Computed values

* TaO<sub>2</sub>I (Cmcm): HSE theoretical least direct gap 1.89 eV
* Mg2ZnP2 (P2/m): HSE theoretical band gap 1.26 eV
* W<sub>2</sub>Ni<sub>6</sub>Be<sub>3</sub> (I4/mmm): r²SCAN formation energy -0.22 eV/atom
* Zn(OH)<sub>2</sub> (Cmc2<sub>1</sub>): r²SCAN formation energy -1.24 eV/atom [lab value: Zn(OH)2 (orthorhombic, P212121): formation enthalpy = -644 kJ/mol]
* Rb<sub>2</sub>PdTe<sub>2</sub> (Immm): r²SCAN volume 35.6 Å³/atom
* MoCl<sub>2</sub> (P-1): r2SCAN+U+rVV10 largest atomic moment 2.77 μB, magnetisation 0.00 T, lead of parallel spins over the best other order -35 meV per magnetic atom
* Cs<sub>2</sub>FeO(PO<sub>4</sub>) (Ama2): r2SCAN+U volume 20.4 Å³/atom
* β-LiAsSe<sub>2</sub>: rev-vdW-DF2 volume 21.6 Å³/atom [lab value: volume = 21.74 Å³/atom (100 K, diffraction)]